{"compound": "NaSbS2", "space_group": "C2/m", "system": "+1.5% biaxial strain in the (001) plane", "method": "DFT (r2SCAN)", "a [Å]": 12.90, "length of lattice vector b [Å]": 5.633, "c-axis length [Å]": 5.860, "density [g/cm^3]": 3.646, "average nearest-neighbor distance ⟨dNN⟩ [Å]": 2.578, "smallest first-neighbour distance of antimony [Å]": 2.416, "experiment": "unstrained NaSbS2 (β, NaCl type, high-temperature modification, Fm-3m): density = 3.6 g/cm³ (X-ray density)"}
{"compound": "ordered Mg0.2Hg0.8S", "space_group": "P3m1", "method": "hybrid DFT (HSE06)", "theoretical energy band gap [eV]": 0.8}
{"compound": "La2ScTe", "space_group": "R-3m", "method": "DFT-PBEsol", "elastic-constant Debye temperature TD [K]": 181.8}
{"compound": "InGaZnO4", "space_group": "R3m", "system": "+1.5% biaxial strain in the (10-10) plane", "method": "DFT (r2SCAN)", "mean atomic volume [Å³/atom]": 12}
{"compound": "Au2CdGeTe4", "space_group": "Pmm2", "method": "DFT (r2SCAN)", "density [g/cm^3]": 7.128, "average nearest-neighbor distance ⟨dNN⟩ [Å]": 2.695}
{"compound": "La2Ag3Pd", "space_group": "Pmm2", "method": "BEEF-vdW", "formation energy from the elements [eV/atom]": -0.4}
{"compound": "PbMg2ZnTe4", "space_group": "Pmm2", "method": "DFT-PBEsol", "mean atomic volume [Å³/atom]": 34}
{"compound": "ordered LaAs0.5Sb0.5", "space_group": "Fd-3m", "method": "PET-OMAD-S (machine-learned potential)", "bulk modulus B [GPa]": 70}
{"compound": "C6H6In2I2Se4", "space_group": "P-1", "system": "at a pressure of 1 GPa", "method": "CAM-B3LYP+SOC", "theoretical smallest valence-to-conduction band gap at the same k-point [eV]": 6.131}
{"compound": "TaMn2Ga", "space_group": "Fm-3m", "method": "DFT (r2SCAN)", "mean atomic volume [Å³/atom]": 15}
{"compound": "In2Ga2BAs5", "space_group": "Cm", "method": "M05", "theoretical energy band gap [eV]": 1.6}
{"compound": "Ba2ZnBi2", "space_group": "Ibam", "system": "+2.4% strain applied along the [010] axis", "method": "MACE-MPA-0 (machine-learned potential)", "mean atomic volume [Å³/atom]": 39, "experiment": "unstrained Ba2ZnBi2 (Ibam): volume = 36.96 Å³/atom (200 K, diffraction)"}